Calculated properties

According to r²SCAN+U, CaNdCoO$_4$ [I4mm, #107] has a V/N of 12 Å^3/atom.

At the r²SCAN level, lithium thioindate [Pna2$_1$, #33] shows a V/N of 23 Å^3/atom. In the lab, it shows a volume of 22.43 Å³/atom (diffraction).

At the HSE06 level, CuAlSeS [I2$_1$2$_1$2$_1$, #24] shows a V/N of 20 Å^3/atom.

At the r²SCAN level, ordered W$_{0.5}$Mo$_{0.5}$ [Fd-3m, #227] shows a V/N of 16 Å^3/atom.

At the r²SCAN+U level, BiMnAlO5 [Pbam] shows a V/N of 11 Å^3/atom.

According to r²SCAN, Na$_2$HgSiTe$_4$ [I-42m, #121] has a V/N of 30 Å^3/atom.

At the r²SCAN+rVV10 level, ZnAuGaS$_3$ [P1, #1] shows a V/N of 20 Å^3/atom.

According to r²SCAN, CuInSeS [Cc, #9] has a V/N of 23 Å^3/atom.